DFT results

Mn3Nb2Sc (space group P4/mmm), at 8 GPa; r2SCAN (remark: doubtful: the cells may be in different spin or electronic states, so their differences needn't come from the stated change); (V − V0)/V0 -6.587 %
K2RuO2Cl4 (space group I4/mmm); r2SCAN+D3(BJ); cell volume per atom 23 Å3/atom
beta-cristobalite SiO2 (space group I-42d), +3% shear strain between [110] and [001]; r2SCAN (remark: without LO-TO splitting); ω_max(Γ) 1138 cm^-1 [expt.: unstrained SiO2 (P42/mnm): highest zone-centre phonon = 966.2 cm⁻¹ (Raman)]
PdSeO4 (space group C2/c), +3.6% uniaxial strain along [100]; HSE06; calculated electronic band gap 3.3 eV
AuSrSi3 (space group I4mm); PET-OMAD-S (machine-learned potential); cell volume per atom 19 Å3/atom
Hg2Cd2Se2STe (space group Pm); PET-MAD-S 1.6 (machine-learned potential); highest phonon frequency at q = 0 for the cell used in the calculation 238.1 cm^-1; E_mix (ref. Cd2Hg2Se3Te and Cd2Hg2S3Te, both Pm) 2.690 meV per atom
Ru2Pd2Ca2Si3Ge (space group C2); PBEsol; formation energy -0.8 eV atom⁻¹
KScSe2 (space group P-3m1); r2SCAN+D3(BJ) (remark: without LO-TO splitting); ω_max(Γ) 293 cm^-1
ZrTeHI (space group R3m); r2SCAN+D3(BJ); electron effective mass 0.66 m₀
Rb2TiBr2Cl4 (space group I4/mmm); PBEsol; S-wave velocity of the polycrystalline material 1.429 km/s; θD from elastic constants 154.9 K
BaCN2 (space group R-3m); LC-ωPBE; calculated electronic band gap 9.2 eV
AlScY2O6 (space group C2/m); SevenNet-0 (machine-learned potential); cell volume per atom 12 Å3/atom
CsCl-type RuV, +4.5% uniaxial strain along [111]; GW (G0W0 from PBEsol); DOS near EF (about ±0.2 eV) 1.769 states/eV per atom; ⟨vF⟩ 2.555 10⁵ m/s
AlNiSb (space group F-43m); PBEsol; DOS near EF (about ±0.2 eV) 0.286 states/eV per atom; ⟨vF⟩ 6.929 10⁵ m/s; Voigt–Reuss–Hill shear modulus 48.06 GPa; E_VRH 126.4 GPa; C11 174.8 GPa; C12 83.21 GPa
TaSe2H (space group Cm); r2SCAN+D3(BJ); cell volume per atom 17 Å3/atom
CsIF6 (space group R-3); PBEsol; calculated minimum direct band gap 4.095 eV
MoTa2Nb (space group Fm-3m); PET-MAD-S 1.6 (machine-learned potential) (remark: without LO-TO splitting); ω_max(Γ) 185 cm^-1
MgSc2Hf (space group P4/mmm); HSE06; cell volume per atom 24 Å3/atom
SnV4Zr4Ge3 (space group I4mm); PBEsol; DOS near EF (about ±0.4 eV) 0.542 states/eV per atom; Voigt–Reuss–Hill shear modulus 58.30 GPa; E_VRH 155.2 GPa; highest phonon frequency at q = 0 for the cell used in the calculation 306.6 cm^-1; E_mix (ref. ZrVSn and ZrVGe, both P4/nmm) 20.30 meV per atom; Poisson's ratio from the Hill-averaged bulk and shear moduli 0.331
ZrN (space group P63/mmc); r2SCAN (remark: without LO-TO splitting); ω_max(Γ) 623 cm^-1
Hf3Te5Se (space group R3), on the lattice of Ti3Te5Se; rVV10 (remark: without LO-TO splitting); ω_max(Γ) 198 cm^-1
Mo2TaZr (space group Fm-3m), on the lattice of ZrTaNb2; LDA; calculated electronic band gap 0.0 eV
AlScY2S6 (space group R3); r2SCAN; lattice parameter a 6.606 angstrom; unit-cell edge length c 17.34 angstrom; volumetric mass density 3.361 g/cm3; mean NN distance 2.509 angstrom
LaTe2 (space group P21/c); PBEsol; calculated electronic band gap 0.0 eV
GaS (space group Pnnm); PBEsol; cell volume per atom 20 Å3/atom [expt.: GaS (P63/mmc): volume = 21.57 Å³/atom (diffraction)]
Ga2AgMo (space group P4/mmm); r2SCAN; phonon resistivity ρph perpendicular to c at T = 300 K 26.27 μΩ·cm; 300 K lattice-scattering resistivity along c 20.92 μΩ·cm; dimensionless electron–phonon coupling λel-ph 0.599; electron MFP at 300 K 7.003 nm
Zn3Be2Se4Te (space group R3m); r2SCAN+rVV10 (remark: doubtful: it includes the strain energy of another functional's geometry); formation energy -0.7 eV atom⁻¹
ordered In0.5Al0.5S (space group Cm); r2SCAN+rVV10; formation energy -1.0 eV atom⁻¹
beta-PtO2, -3% uniaxial strain along [001]; PET-OMAD-S+D3(BJ) (machine-learned potential); softest optical mode frequency at q = 0 (negative if unstable) 180.3 cm^-1
BiSbSSe2 (space group P3m1); LDA; cell volume per atom 26 Å3/atom
CIN (space group R3m); vdW-DF2; cell volume per atom 28 Å3/atom
ordered W0.5Mo0.5S2 (space group P-6m2), -1% uniaxial strain along [11-20]; r2SCAN+rVV10; cell volume per atom 18 Å3/atom